Calculated properties

r2SCAN predicts that LaCuO3 [R-3c, rhombohedral] (-3% [0001] uniaxial strain, lateral dimensions fixed) has a computed band gap of 0.0 eV. PBEsol gives Mo2Sb3 [R-3c, rhombohedral] a formation energy of 0.2 eV per atom. vdW-DF-cx gives strontium nickel tungstate [I4/m, tetragonal] (uniaxial [001] strain of +1%) a largest spin moment on one atom of 1.563 μB. Measurements on Sr2NiWO6 (I4/m) find an ordered moment of 1.9 μB (for Ni, give or take 0.2, at 1.5 K, by neutron diffraction, on a powder). r2SCAN predicts that V10Os [C2/m, monoclinic] has a density of states within about 0.4 eV of the Fermi level of 1.248 states/eV per atom. PBEsol predicts that Ag2Te3 [Immm] has a density of states within about 0.2 eV of the Fermi level of 0.279 states/eV per atom. r2SCAN gives Ga2Al6P6BiSb [Cm, monoclinic] (at p = 1 GPa) (remark: doubtful: the average over energy may be far from the value at the Fermi level itself, and can even change the other way) a density of states within about 0.4 eV of the Fermi level of 0.074 states/eV per atom. HISS predicts that Ag2NiGeSe4 [I-4] (spins alternating (001) planes) has a largest spin moment on one atom of 1.610 μB and an energy relative to the ferromagnetic start of -1.02 meV per Ni atom. PBEsol predicts that Lu2SSe2 [Immm, orthorhombic] (uniaxial [001] strain of -1%) has a computed band gap of 0.7 eV. PBEsol gives In3AlP3As [Cm, monoclinic] (under biaxial strain of +1.2% in the (010) plane) a mean electron effective mass of 0.07 electron masses. PBEsol predicts that Ba4Ta2O9 [P6_3/m, hexagonal] (at p = 8 GPa) has a volume of 16 Å³ per atom. When Ba4Ta2O9 (P63/m) at ambient pressure is measured, the volume is 17.83 Å³/atom (diffraction). RPA@r2SCAN predicts that Sc2NO [R-3m] (remark: doubtful: it includes the strain energy of another functional's geometry) has a formation energy of -2.7 eV per atom. r2SCAN-L predicts that L10 FeNi [P4/mmm, tetragonal] (uniaxial [001] strain of -2.4%) has a volume of 11 Å³ per atom. Experimentally, unstrained FeNi (P4/mmm) has a volume of 11.49 Å³/atom (diffraction). SevenNet-l3i5 (machine-learned potential) gives Co3Ga [Pm-3m, cubic] (under biaxial strain of +2% in the (001) plane) a volume of 12 Å³ per atom. HSE06 gives Zn4SiGe3O12 [Cm, monoclinic] (under biaxial strain of +2% in the (010) plane) a volume of 14 Å³ per atom. rVV10 gives C18H14N2S4 [P2_1/c, monoclinic] (under biaxial strain of -1% in the (100) plane) a volume of 11 Å³ per atom. As measured, unstrained C18H14N2S4 (P21/c) has a volume of 11.28 Å³/atom (295 K, diffraction). r2SCAN+D3(BJ)+SOC predicts that CI3F [Pnma] (remark: doubtful) has a hole mass (harmonic mean over directions) of 1.975 m_e. r2SCAN-L gives KCd2Zn2As3 [R-3m, rhombohedral] (remark: doubtful: it includes the strain energy of another functional's geometry) a formation energy of -0.3 eV per atom. r2SCAN+D3(BJ) gives C10H9BrClNO2 [P21] (at 4 GPa) a volume of 9 Å³ per atom. In experiments on C10H9BrClNO2 (P21) at ambient pressure, the volume is 10.69 Å³/atom (110 K, diffraction). r2SCAN gives Ru8Ga [I4/mmm, tetragonal] an elastic constant C33 of 470.6 GPa, an elastic constant C44 of 187.5 GPa, a Poisson's ratio (Hill average) of 0.274, a longitudinal speed of sound in a polycrystal of 6.443 km/s, a transverse speed of sound in a polycrystal of 3.595 km/s and an elastic Debye temperature of 498.2 K. LDA gives HfFe4Zr [F-43m] a density of states within about 0.2 eV of the Fermi level of 1.397 states/eV per atom, a spin polarisation near the Fermi level of -21.91 % and a largest spin moment on one atom of 1.136 μB. PBEsol+SOC predicts that YCuGa [C2/m, monoclinic] has a density of states within about 0.2 eV of the Fermi level of 0.532 states/eV per atom. MACE-MPA-0 (machine-learned potential) gives barium lutetium tantalate [P4/mmm, tetragonal] a volume of 15 Å³ per atom. r2SCAN gives TiV2CrN4 [Cmmm, orthorhombic] (remark: doubtful: the run may have ended in a false, metastable or unconverged electronic or spin state) a density of states within about 0.4 eV of the Fermi level of 0.612 states/eV per atom, a spin polarisation near the Fermi level of 43.50 % and a largest spin moment on one atom of 2.613 μB. r2SCAN+rVV10 predicts that HfZrNiCo [F-43m, cubic] (remark: doubtful: a missing or small moment may come from starting with too little spin, or none) has a volume of 16 Å³ per atom.